Simulation summary

At the r2SCAN+rVV10 level, Ba2S3 in I41md shows an αV/3 at 300 K of 20.0 10⁻⁶/K, a thermodynamic Gruneisen parameter (300 K) of 1.68, a thermal pressure slope αV·KT at 300 K of 2.3 MPa/K, a zero-point lattice expansion ΔV/V of 0.56 % of volume, a V(300 K) of 29.04 A^3/atom and a theoretical density at a temperature of 300 K of 4.24 g/cc. Experimentally, Ba2S3 (I41md) has a density of 4.13 g/cm³ (single crystal, X-ray density, X-ray diffraction). According to r2SCAN+rVV10, Zn3BeTe4 in P-43m has an αV/3 at 300 K of 8.5 10⁻⁶/K, a mean CLTE, 300 K to 1000 K of 9.2 10⁻⁶/K, a mean linear CTE at 300 K (full QHA) of 8.9 10⁻⁶/K, a thermodynamic Gruneisen parameter (300 K) of 0.94, a thermal pressure slope αV·KT at 300 K of 1.4 MPa/K and a zero-point lattice expansion ΔV/V of 0.47 % of volume. According to DFT (r2SCAN), Mn3Co20B6 in Fm-3m has an αV/3 at 300 K of 12.8 10⁻⁶/K, a mean CLTE, 300 K to 1000 K of 14.4 10⁻⁶/K, a mean linear CTE at 300 K (full QHA) of 13.8 10⁻⁶/K, an electronic contribution to the thermal expansion coefficient of 0.2 10⁻⁶/K, a thermodynamic Gruneisen parameter (300 K) of 2.09 and a thermal pressure slope αV·KT at 300 K of 7.7 MPa/K. At the DFT (r2SCAN) level, h-zirconium ruthenium phosphide shows an αV/3 at 300 K of 8.4 10⁻⁶/K, a mean CLTE, 300 K to 1000 K of 9.0 10⁻⁶/K, a mean linear CTE at 300 K (full QHA) of 8.9 10⁻⁶/K, a thermodynamic Gruneisen parameter (300 K) of 2.21, a thermal pressure slope αV·KT at 300 K of 5.5 MPa/K and a zero-point lattice expansion ΔV/V of 0.40 % of volume. At the r2SCAN+U level, dinickel orthosilicate in Fd-3m, cubic shows an αV/3 at 300 K of 5.8 10⁻⁶/K, a mean CLTE, 300 K to 1000 K of 7.4 10⁻⁶/K, a mean linear CTE at 300 K (full QHA) of 5.9 10⁻⁶/K, a thermodynamic Gruneisen parameter (300 K) of 1.24, a thermal pressure slope αV·KT at 300 K of 3.8 MPa/K and a zero-point lattice expansion ΔV/V of 0.79 % of volume. Measurements on it find a linear thermal expansion coefficient of 9.7 10⁻⁶/K (single crystal, 296 to 973 K, single-crystal X-ray diffraction). At the DFT (r2SCAN) level, divanadium phosphide in Pnma, orthorhombic shows an αV/3 at 300 K of 8.1 10⁻⁶/K, a mean CLTE, 300 K to 1000 K of 9.1 10⁻⁶/K, a mean linear CTE at 300 K (full QHA) of 8.4 10⁻⁶/K, an electronic contribution to the thermal expansion coefficient of 0.1 10⁻⁶/K, a thermodynamic Gruneisen parameter (300 K) of 1.79 and a thermal pressure slope αV·KT at 300 K of 5.2 MPa/K. At the DFT (r2SCAN) level, La3V2N6 in I4/mmm, tetragonal shows an αV/3 at 300 K of 8.8 10⁻⁶/K, a mean CLTE, 300 K to 1000 K of 9.8 10⁻⁶/K, a mean linear CTE at 300 K (full QHA) of 9.3 10⁻⁶/K, a thermodynamic Gruneisen parameter (300 K) of 1.76, a thermal pressure slope αV·KT at 300 K of 4.2 MPa/K and a zero-point lattice expansion ΔV/V of 0.59 % of volume. According to DFT (r2SCAN), anatase (titanium(IV) oxide) has an αV/3 at 300 K of 6.1 10⁻⁶/K, a mean CLTE, 300 K to 1000 K of 7.5 10⁻⁶/K, a mean linear CTE at 300 K (full QHA) of 6.4 10⁻⁶/K, a thermodynamic Gruneisen parameter (300 K) of 1.27, a thermal pressure slope αV·KT at 300 K of 3.4 MPa/K and a zero-point lattice expansion ΔV/V of 0.71 % of volume. When it is measured, the linear thermal expansion coefficient is 10.2 10⁻⁶/K (anatase, polycrystal). When TiO2 (rutile, P42/mnm) is measured, the Grüneisen parameter is 1.657 (298 K, thermal, from Hill average bulk modulus, resonance). According to r2SCAN+rVV10, BaAgAs in P63/mmc, hexagonal has an αV/3 at 300 K of 14.4 10⁻⁶/K, a mean CLTE, 300 K to 1000 K of 14.7 10⁻⁶/K, a mean linear CTE at 300 K (full QHA) of 15.6 10⁻⁶/K, a thermodynamic Gruneisen parameter (300 K) of 1.49, a thermal pressure slope αV·KT at 300 K of 2.2 MPa/K and a zero-point lattice expansion ΔV/V of 0.34 % of volume. At the r2SCAN+rVV10 level, Cu2ZnGeTe4 in I-42m shows an αV/3 at 300 K of 9.6 10⁻⁶/K, a mean CLTE, 300 K to 1000 K of 10.1 10⁻⁶/K, a mean linear CTE at 300 K (full QHA) of 10.1 10⁻⁶/K, an electronic contribution to the thermal expansion coefficient of 0.1 10⁻⁶/K, a thermodynamic Gruneisen parameter (300 K) of 1.08 and a thermal pressure slope αV·KT at 300 K of 1.6 MPa/K. At the DFT (r2SCAN) level, TiW7 in Im-3m, cubic shows an αV/3 at 300 K of 4.7 10⁻⁶/K, a mean CLTE, 300 K to 1000 K of 5.0 10⁻⁶/K, a mean linear CTE at 300 K (full QHA) of 4.8 10⁻⁶/K, an electronic contribution to the thermal expansion coefficient of 0.1 10⁻⁶/K, a thermodynamic Gruneisen parameter (300 K) of 1.64 and a thermal pressure slope αV·KT at 300 K of 4.1 MPa/K. At the DFT (r2SCAN) level, HfGe in Fm-3m, cubic shows an αV/3 at 300 K of 7.7 10⁻⁶/K, a mean CLTE, 300 K to 1000 K of 8.0 10⁻⁶/K, a mean linear CTE at 300 K (full QHA) of 7.9 10⁻⁶/K, a thermodynamic Gruneisen parameter (300 K) of 1.40, a thermal pressure slope αV·KT at 300 K of 2.8 MPa/K and a zero-point lattice expansion ΔV/V of 0.29 % of volume. At the r2SCAN+rVV10 level, wurtzite MgSe in P63mc shows an αV/3 at 300 K of 5.3 10⁻⁶/K, a mean CLTE, 300 K to 1000 K of 6.1 10⁻⁶/K, a mean linear CTE at 300 K (full QHA) of 5.5 10⁻⁶/K, a thermodynamic Gruneisen parameter (300 K) of 0.55, a thermal pressure slope αV·KT at 300 K of 0.80 MPa/K and a zero-point lattice expansion ΔV/V of 0.49 % of volume. According to DFT (r2SCAN), Fe2VSn in Fm-3m has an αV/3 at 300 K of 12.5 10⁻⁶/K, a mean CLTE, 300 K to 1000 K of 13.4 10⁻⁶/K, a mean linear CTE at 300 K (full QHA) of 13.4 10⁻⁶/K, an electronic contribution to the thermal expansion coefficient of 0.3 10⁻⁶/K, a thermodynamic Gruneisen parameter (300 K) of 1.92 and a thermal pressure slope αV·KT at 300 K of 5.4 MPa/K. At the DFT (r2SCAN) level, Tb2FeC4 in Ibam, orthorhombic shows an αV/3 at 300 K of 7.2 10⁻⁶/K, a mean CLTE, 300 K to 1000 K of 8.5 10⁻⁶/K, a mean linear CTE at 300 K (full QHA) of 7.5 10⁻⁶/K, a thermodynamic Gruneisen parameter (300 K) of 1.37, a thermal pressure slope αV·KT at 300 K of 3.2 MPa/K and a zero-point lattice expansion ΔV/V of 0.69 % of volume. At the DFT (r2SCAN) level, Mo in Im-3m shows an αV/3 at 300 K of 5.1 10⁻⁶/K, a mean CLTE, 300 K to 1000 K of 5.4 10⁻⁶/K, a mean linear CTE at 300 K (full QHA) of 5.2 10⁻⁶/K, a thermodynamic Gruneisen parameter (300 K) of 1.64, a thermal pressure slope αV·KT at 300 K of 4.1 MPa/K and a zero-point lattice expansion ΔV/V of 0.24 % of volume. Experiment gives it a linear thermal expansion coefficient of 5 10⁻⁶/K (bcc, 273 to 373 K) and a Grüneisen parameter of 1.57 (293 K, from expansion). At the DFT (r2SCAN) level, dihafnium sulfide in P63/mmc, hexagonal shows an αV/3 at 300 K of 6.8 10⁻⁶/K, a mean CLTE, 300 K to 1000 K of 7.2 10⁻⁶/K, a mean linear CTE at 300 K (full QHA) of 7.0 10⁻⁶/K, a thermodynamic Gruneisen parameter (300 K) of 1.38, a thermal pressure slope αV·KT at 300 K of 2.8 MPa/K and a zero-point lattice expansion ΔV/V of 0.30 % of volume.